DFT results

| Crystal | Space group | Case | Theory | Average volume per atom [A^3/atom] | lab value |
|---|---|---|---|---|---|
| palladium | Fm-3m | at 8 GPa | r2SCAN | 14 | Pd (Fm-3m) at ambient pressure: volume 14.75 Å³/atom (diffraction) |
| Al₃Ru₂ | I4/mmm | - | PET-OMAD-S (machine-learned potential) | 13 | - |
| zinc-blende aluminium arsenide | F-43m | - | PET-OMat-S (machine-learned potential) | 24 | volume 22.67 Å³/atom (diffraction) |
| tin antimonide | I4mm | - | PBE | 31 | SnSb (Fm-3m): volume 28.79 Å³/atom (diffraction) |
| ordered ZnSe₀.₂₅S₀.₇₅ | P-43m | - | AM05 | 21 | - |
| LiZnGe | P63mc | - | r2SCAN | 16 | LiZnGe (P-6m2): volume 16.49 Å³/atom (diffraction) |
| potassium metatantalate | Pm-3m | -2.4% biaxial strain in the (001) plane | PET-OMAD-S (machine-learned potential) | 12 | unstrained KTaO3 (Pm-3m): volume 12.69 Å³/atom (298 K, diffraction) |
| hexagonal La2O3 | P-3m1 | +0.5% uniaxial strain along [11-20] | PET-MAD-S 1.6 (machine-learned potential) | 16 | unstrained La2O3 (Ia-3): volume 18.62 Å³/atom (diffraction) |
| Co₂ScSi₂ | I4/mmm | - | LDA | 13 | - |
| ZnAgPS₄ | I-4 | - | PET-OMat-S+D3(BJ) (machine-learned potential) | 21 | ZnAgPS4 (Pna21): volume 20.59 Å³/atom (diffraction) |
| NiAs-type CuSn | - | at 6 GPa | vdW-DF-cx | 18 | CuSn (P63/mmc) at ambient pressure: volume 19.33 Å³/atom (diffraction) |
| InBN₂ | P-4m2 | - | PBEsol | 10 | - |